Simulation summary

According to HSE06@PBE, AsBeLi (P4/nmm) (ε_biax = +0.75% in the (110) plane) has a computed band-gap energy of 1.7 eV. According to rev-vdW-DF2, YSc2Ga2N5 (Immm) has a harmonic average of the effective mass of holes over crystal directions of 0.410 m0. According to PBE, Ag3CuI4 (R-3m) has a density ρ of 6.688 g/cc, a mean NN distance of 3.006 Å, an a-axis length of 4.262 Å, a unit-cell edge length c of 42.37 Å and a ⟨d⟩ from the I site to its 6 NNs of 3.030 Å. At the LDA level, CdMg2O8Zn5 (Cm) (remark: doubtful: it includes the strain energy of another functional's geometry) shows a heat of formation of -1.9 eV per atom. According to r²SCAN0, N11Na3V6 (P4bm) (ε_biax = +3.6% in the (100) plane, all other strains zero) has a computed minimum direct band gap of 2.795 eV. According to PBEsol, CoCrO4 (Pnma) (shear strain of +4.5% between the [001] and [100] directions) has a computed band-gap energy of 0.0 eV. At the r²SCAN+rVV10 level, PbSi4CGe4 (Imm2) (remark: doubtful: it includes the strain energy of another functional's geometry) shows a heat of formation of 0.3 eV per atom. At the HSE06 level, HfSSe (P3m1) shows a computed minimum direct band gap of 2.438 eV. According to PW91, NiSi4Ti (P2/c) (remark: doubtful: it includes the strain energy of another functional's geometry) has a heat of formation of -0.2 eV per atom. According to GW (G0W0@PBE), α-CsI3Pb (at a pressure of 4 GPa) has a computed band-gap energy of 1.3 eV. At the MACE-MPA-0 (machine-learned potential) level, Hf2NiPtSn2 (R3m) (ε_biax = +0.75% in the (0001) plane) shows a mean atomic volume of 20 Å³ per atom. At the rigid-ion Morse (force field) level, Ge2O5Sr (P-1) (remark: doubtful) shows a min. optical phonon freq. at Γ (imag. as negative) of 81.32 cm⁻¹. At the HSE03 level, Al2ClP (P-6m2) shows a computed band-gap energy of 1.2 eV. At the r²SCAN level, a sheet of CoFeO4 shows a magnetic moment per atom of 0.5 μB per atom. At the PBE level, Y3GaN4 (P3m1) (remark: doubtful) shows a static dielectric constant ε0 of 15. According to PBE, Ga2Al3P2As3 (Imm2) (-1% biaxial strain in the (100) plane) (remark: doubtful) has an effective mass of electrons of 0.34 m0. At the HSE06 level, HfTi3O8 (Cm) (+6.75% shear strain between [100] and [010]) shows a computed band-gap energy of 4.5 eV. At the PBE+D3(BJ) level, Mo2Se3Te (P3m1) (+1.5% biaxial strain in the (0001) plane) (remark: without LO-TO splitting) shows an ω_max(Γ) of 338 cm⁻¹. At the r²SCAN level, 2H-GaSb (-2.4% [11-20] uniaxial strain) shows a strain energy Es of 5.171 meV atom⁻¹ and a tension-positive uniaxial stress of -2.378 GPa. At the PBE level, S5V2 (Cmmm) (at a pressure of 1.5 GPa) shows a mean atomic volume of 22 Å³ per atom. According to PBEsol, AlBi2O6Sc (C2/m) (remark: doubtful) has a harmonic average of the effective mass of holes over crystal directions of 1.558 m0. At the PBEsol level, Mn5Si3-type Si3Ta5 shows a density ρ of 13.00 g/cc, a mean NN distance of 2.592 Å, an a-axis length of 7.472 Å, a unit-cell edge length c of 5.227 Å and an average first-shell bond length around the Ta site of 2.918 Å. In the lab, Si3Ta5 (P63/mcm) shows a density of 13060 kg/m³ (hexagonal) and a = 7.474 Å. According to HSE06@PBE, rock-salt CsF (Fm-3m) (+1.5% biaxial strain in the (001) plane) has a computed band-gap energy of 7.4 eV. Experiment gives unstrained CsF (rock salt, Fm-3m) a band gap of 9.8 eV (mostly low-temperature values). According to PBEsol, ErNi2Si2 (I4/mmm) (+3% biaxial strain in the (100) plane, other dimensions held) has a computed band-gap energy of 0.0 eV. At the r²SCAN level, GaInP2 (P3m1) (ε_biax = -4.5% in the (0001) plane) shows a strain energy Es of 52.53 meV atom⁻¹ and a half-trace of the in-plane stress tensor (compression negative) of -8.698 GPa. At the PBE level, Ge2SeTe (R3m) (ε_biax = -1% in the (0001) plane) shows a computed band-gap energy of 0.4 eV. According to PBE, LaNaO6Ti2 (I-42m) (remark: doubtful) has a harmonic average of the effective mass of holes over crystal directions of 2.031 m0. At the PBEsol+SOC level, WMoS4 (P-6m2) (+2.4% biaxial strain in the (0001) plane) shows an effective mass of electrons of 0.61 m0. According to LDA, Li3PtSn4 (P2/m) has a heat of formation of -0.3 eV per atom. At the MACE-MPA-0 (machine-learned potential) level, Ge3Ni2Pd2Si (Pm) (ε_biax = +1.2% in the (001) plane) shows a strain energy Es of 2.096 meV atom⁻¹ and a half-trace of the in-plane stress tensor (compression negative) of 1.881 GPa. According to PBE, AlGa5N6 (Cm) has an a-axis length of 16.64 Å, a cell parameter along the b axis of 3.203 Å, a unit-cell edge length c of 5.211 Å, a density ρ of 5.496 g/cc, a mean NN distance of 1.945 Å and a ∠(a, c) of the conventional cell of 90.03 °. According to PBEsol, CoLaO2Se (Pmm2) has a density of states within about 0.2 eV of the Fermi energy of 0.637 states/eV per atom, an isotropic shear modulus μ (Hill approximation) of 45.54 GPa, an aggregate Young's modulus Y (VRH) of 120.3 GPa, a polycrystalline Poisson's ratio ν (Hill average) of 0.321, a polycrystalline longitudinal sound velocity of 5.105 km/s and an isotropic aggregate VS of 2.624 km/s.